Calculated properties

## TaAlCo$_4$ (F$\bar{4}$3m)
HSE06 results
near-Fermi-level density of states (DOS, window half-width ≈ 0.2 eV): 0.575 states/eV per atom

## Zr$_2$SnN (R3m)
LDA+SOC results
remark: doubtful: it includes the strain energy of another functional's geometry
E$_f$: -1.38 eV atom⁻¹

## InGaBAs$_3$ (Cm)
r2SCAN results
m$_e$*: 0.26 m0

## orthorhombic Zn3SSeTe (Imm2, No. 44)
r2SCAN results
crystal density: 5.129 g cm⁻³
average distance from each atom to its closest neighbor: 2.446 Å
a-axis lattice constant: 4.062 Å
unit-cell parameter b: 4.063 Å
c-axis lattice parameter: 17.06 Å
average Zn-site bond length (4 nearest neighbors): 2.482 Å

## Rb2VF4 (I4/mmm), -1% biaxial strain in the (001) plane
HSE06 results
total magnetic moment per atom: 0.00 μ_B/atom

## TiTa$_2$SiC$_4$ (P3m1)
PBEsol results
B$_0$: 202 GPa

## TaNb$_2$B$_6$ (R$\bar{3}$m)
r2SCAN results
near-Fermi-level density of states (DOS, window half-width ≈ 0.2 eV): 0.334 states/eV per atom

## LuO$_2$ (P$\bar{1}$), lattice fixed to that of YO$_2$
PET-OMAD-S (machine-learned potential) results
remark: without LO-TO splitting
top zone-centre optical mode: 1037 1/cm

## InAlTe$_2$ (Cc)
PBEsol results
average Te-site bond length (2 nearest neighbors): 2.640 Å

## Ti2PdAg (P4/mmm)
HSE06 results
atomic volume: 16.1 Å3/atom

## KMg2Cd2Sb3 (R-3m)
PBEsol results
remark: without LO-TO splitting
top zone-centre optical mode: 295 1/cm

## VInSbF$_6$ (P3), +1% biaxial strain parallel to (0001)
r2SCAN+rVV10 results
lowest optical-branch frequency at the BZ center (negative for an imaginary mode): 75.65 1/cm

## YOF (yttrium oxyfluoride) (P4/nmm)
OFR2 results
calculated band-gap energy: 2.77 eV
lab value: YOF (R-3m): band gap 7.2 eV (powder)

## Hf4SiGe3 (Pm)
WC results
remark: doubtful: it includes the strain energy of another functional's geometry
mixing energy relative to HfSi and HfGe in the Pnma structure: 7.741 meV per atom

## 3R-tantalum diselenide (R3m), sheared by +3% between the [1$\bar{1}$00] and [11$\bar{2}$0] axes
r2SCAN+D3(BJ) results
calculated band-gap energy: 0.00 eV
lab value: unstrained TaSe2 (R3m): band gap 0 eV (a metal, no gap)

## Nb$_2$AuC (R$\bar{3}$m)
r2SCAN+SOC results
atomic volume: 15.0 Å3/atom

## K$_2$SnZn$_2$Te$_4$ (C2/m)
HSE06 results
atomic volume: 33.3 Å3/atom

## RaAgSF (P4/nmm)
HSE06 results
calculated direct gap E$_g$,dir: 2.250 eV

## Sr$_2$Ga$_2$Al (Immm)
MACE-MPA-0 (machine-learned potential) results
remark: doubtful: it relaxed to a cell whose proportions differ from the given one's by over 8%
E$_f$: -0.37 eV atom⁻¹

## MgNi2Al (P4/mmm)
r2SCAN+rVV10 results
near-Fermi-level density of states (DOS, window half-width ≈ 0.2 eV): 0.533 states/eV per atom
average electron speed at the Fermi level: 4.838 10⁵ m/s

## In2GaAl2N5 (Cm)
PET-MAD-S 1.6 (machine-learned potential) results
polycrystalline longitudinal sound velocity: 7.304 km/s
isotropic aggregate V$_S$: 4.070 km/s
θ$_D$^el: 581.9 K

## Li2SiS3 (Cmc21), at 6 GPa
r2SCAN+D3(BJ) results
static k value: 6.3

## Pb$_4$SSe$_2$Te (R3m), +1.5% biaxial strain parallel to (11$\bar{2}$0)
PET-OMat-S (machine-learned potential) results
lowest optical-branch frequency at the BZ center (negative for an imaginary mode): 20.37 1/cm

## CuAgS (C2/m)
HSE06+D3(BJ) results
remark: doubtful: the cell and its end members may not have kept one structure
mixing energy relative to Cu$_2$S and Ag$_2$S in the C2/m structure: 10.53 meV per atom

## MgBi$_2$O$_6$ (P$\bar{3}$1m)
PET-OMAD-S (machine-learned potential) results
lowest optical-branch frequency at the BZ center (negative for an imaginary mode): 29.03 1/cm
average κ$_L$ at 300 K: 5.805 W/m-K
κ$_{lat}$ ⊥ c at 300 K: 6.511 W/m-K
lattice thermal conductivity κ$_L$ along c at 300 K: 4.393 W/m-K
mean phonon thermal conductivity κ$_{ph}$ at 300 K, excluding phonon-isotope scattering: 5.817 W/m-K

## Cu$_6$S$_2$Se (I4/mmm)
LDA results
lowest optical-branch frequency at the BZ center (negative for an imaginary mode): 35.24 1/cm

## Ti$_2$NbAl$_5$ (Pmmm)
LDA results
E$_f$: -0.41 eV atom⁻¹

## Ge$_3$Si (P3m1), -2% biaxial strain parallel to (0001)
r2SCAN results
calculated band-gap energy: 0.29 eV

## Pd4Se (P-421c)
r2SCAN results
a-axis lattice constant: 5.272 Å
c-axis lattice parameter: 5.690 Å
crystal density: 10.60 g cm⁻³
average distance from each atom to its closest neighbor: 2.470 Å
shortest bond length from Se to its first coordination sphere: 2.470 Å
distance from Se to its farthest first-shell neighbor: 2.511 Å
lab value: a = 5.232, c = 5.647 Å (tetragonal), density 10.74 g/cm³ (pycnometry)

## InAl2NAs2 (Cm)
PBEsol results
isotropic aggregate V$_S$: 2.903 km/s
θ$_D$^el: 360.4 K

## monoclinic BaCO3 (P21/m), at 4 GPa
r2SCAN results
static k value: 7.7
lab value: BaCO3 (Pnma) at ambient pressure: static permittivity 8.53 (powder, 291 K, dielectric measurement at 200 kHz)

## Mg$_2$Ga$_2$Se$_3$Te$_2$ (P$\bar{3}$m1)
PET-OMAD-S+D3(BJ) (machine-learned potential) results
remark: without LO-TO splitting
top zone-centre optical mode: 327 1/cm